First-principles data

When CsAgPb2I6 (cesium silver lead iodide) (No. 123) is calculated with PBE0, the computed minimum direct energy gap is 2.512 eV.

When SnGe2O6 (No. 15) is calculated with HSE06@PBE, the computed minimum direct energy gap is 4.173 eV.

We ran SCAN on La3YO6 (lanthanum yttrium oxide) (No. 148) and found that its computed minimum direct energy gap is 4.262 eV.

We ran GW (G0W0 from PBE) on LaZnPO (P4/nmm) and found that its computed minimum direct energy gap is 1.437 eV. In the lab, it shows a band gap of 1.5 eV (approximate).

We ran HSE on ε-FeSi (No. 198) (remark: doubtful: the step to a band edge, which was taken from another method's bands, may not hold here) and found that its computed minimum direct energy gap is 1.433 eV. In experiments on it, the smallest direct gap is 0.08 eV (single crystal, 4.2 K, infrared reflectivity and THz spectroscopy).

When SnSiO4 (Cmmm) is calculated with SCAN, the computed minimum direct energy gap is 2.864 eV.

When HfWO5 (I4mm) (at 10 GPa) is calculated with HSE06@PBE, the computed minimum direct energy gap is 3.491 eV.

We ran DFT-LDA on W2Mo2S3Se5 (No. 6) ((001) plane strained biaxially by +2.4%) and found that its computed minimum direct energy gap is 1.180 eV.

We ran HSE on Al2PAs (No. 156) and found that its computed minimum direct energy gap is 2.616 eV.

When Li4SiGeO6 (Cm) (+2.4% uniaxial strain along [001]) is calculated with GLLB-SC, the computed minimum direct energy gap is 7.552 eV.

We ran HSE06@PBE on AuAlS3 (Cc) and found that its computed minimum direct energy gap is 1.319 eV.

We ran DFT-LDA on KYSn2O6 (Amm2) and found that its computed minimum direct energy gap is 2.199 eV.

When NbAsO5 (Cc) is calculated with r2SCANh, the computed minimum direct energy gap is 3.257 eV.

When alpha-Ga2O3 (No. 167) ([11-20] axis strained by +2.4%, remaining dimensions unchanged) is calculated with GGA-PBEsol, the computed minimum direct energy gap is 2.646 eV. Experimentally, unstrained Ga2O3 (α (corundum), R-3c) has a smallest direct gap of 5.3 eV.

We ran revPBE+D3 on Mg2GeSiN4 (Pc) and found that its computed minimum direct energy gap is 3.652 eV.

When Sr2YInTe5 (Cmc21) is calculated with r²SCAN, the computed minimum direct energy gap is 1.268 eV.